Calculated properties

tetragonal TaNb4Mo5 (space group #123) / GGA-PBEsol / volume 16 Å³/atom
monoclinic Ti2CdI4 (space group #12), (001) in-plane biaxial strain of +0.8% / GGA-PBEsol / volume 32 Å³/atom
rhombohedral W3Ru2 (space group #166) / r²SCAN / volume 15 Å³/atom
FeRh4AuGa2 (space group P4/mmm), +3% biaxial strain in the (001) plane / LDA / volume 14 Å³/atom
tetragonal VIr4Pd3 (space group #139) / GGA-PBEsol / volume 14 Å³/atom
triclinic C2H5NO2 (space group #1), at 4 gigapascals / PET-MAD-S 1.6+D3(BJ) (machine-learned potential) / volume 7 Å³/atom; vs experiment: C2H5NO2 (P1) at ambient pressure: volume 7.79 Å³/atom (290 K, diffraction)
FeZn2InN (space group P4/mmm) / GGA-PBEsol (remark: not the ground state) / volume 14 Å³/atom
monoclinic SrGeN2O8 (space group #12) / GGA-PBEsol / volume 11 Å³/atom
rhombohedral Nb2Fe3Mo (space group #166) / HSE / volume 13 Å³/atom
monoclinic In5GaAs2Sb4 (space group #6), ε_[010] = -0.5%, uniaxial / r²SCAN / volume 26 Å³/atom
L10 VIr (space group #123) / MS2 / volume 14 Å³/atom; vs experiment: volume 13.79 Å³/atom (diffraction)
tetragonal Mg3TiRh4 (space group #123), ε_[001] = +2.4%, uniaxial / PET-OMAD-S (machine-learned potential) / volume 15 Å³/atom
Hf2N2Se (space group Immm) / optB86b-vdW / volume 17 Å³/atom
rhombohedral NaLu2NbO6 (space group #146), 100% unlike-species pairs, R3 ordering / HSE / volume 13 Å³/atom
Hf6CSb (space group R-3) / HSE / volume 20 Å³/atom
H4SnNCl3 (space group R3) / r²SCAN / volume 20 Å³/atom
rhombohedral In5Al3As5Sb3 (space group #160) / PET-OMAD-S (machine-learned potential) / volume 28 Å³/atom
MgCdHg2Se4 (space group P3m1), -1% biaxial strain in the (0001) plane / r²SCAN / volume 28 Å³/atom
tetragonal B2Sb3N4P (space group #119) / PBEsol+D3(BJ) / volume 13 Å³/atom
trigonal Zr3S4Te2 (space group #156) / rev-vdW-DF2 / volume 25 Å³/atom
monoclinic HfZrTiTe6 (space group #8), ε_[010] = -1%, uniaxial / r²SCAN+D3(BJ) / volume 29 Å³/atom
tetragonal BaCa2GaO4F (space group #140) / PET-OMat-S (machine-learned potential) / volume 14 Å³/atom
orthorhombic LaTeO (space group #64), (001) in-plane biaxial strain of +1% / r²SCAN / volume 24 Å³/atom
monoclinic CuAlSSe (space group #9), 67% unlike-species pairs, P1 ordering / GGA-PBEsol (remark: doubtful: it relaxed to a cell whose proportions differ from the given one's by over 8%) / volume 20 Å³/atom